When FeIr2Zn (space group P4/mmm, no. 123) ((001) plane strained biaxially by +1%) is calculated with optB88-vdW, the net magnetic moment μ is 0.00 Bohr magnetons per atom. We ran GGA-PBEsol on Gd2Ti2O7 (gadolinium titanate) (space group C2/m, no. 12) and found that its net magnetic moment μ is 1.27 Bohr magnetons per atom. When BiTl2FeO6 (space group R3) is calculated with LDA (remark: not the ground state), the net magnetic moment μ is 0.49 Bohr magnetons per atom. When Mn2CoGe (space group P4/mmm, no. 123) ((001) plane strained biaxially by -3%) is calculated with GGA-PBEsol, the net magnetic moment μ is 1.17 Bohr magnetons per atom. As measured, unstrained Mn2CoGe (F-43m) has a saturation moment per atom of 0.7475 μB (polycrystal, 5 K, SQUID). When La2Mn3ZnSn4 (space group P-4m2) is calculated with BEEF-vdW (remark: not the ground state), the net magnetic moment μ is 1.03 Bohr magnetons per atom. When GdCoPbSi2 (space group C2, no. 5) is calculated with HSE, the net magnetic moment μ is 1.36 Bohr magnetons per atom. When Mn2NiSn (space group P4/mmm, no. 123) is calculated with r²SCAN, the net magnetic moment μ is 1.99 Bohr magnetons per atom. Experimentally, Mn2NiSn (alloy, Fm-3m) has a saturation moment per atom of 0.7 μB (3 K, SQUID M(H) extrapolated from 7 T to zero field). When Tl2FeSe2 (space group Ibam, no. 72) is calculated with HISS (remark: not the ground state), the net magnetic moment μ is 0.80 Bohr magnetons per atom.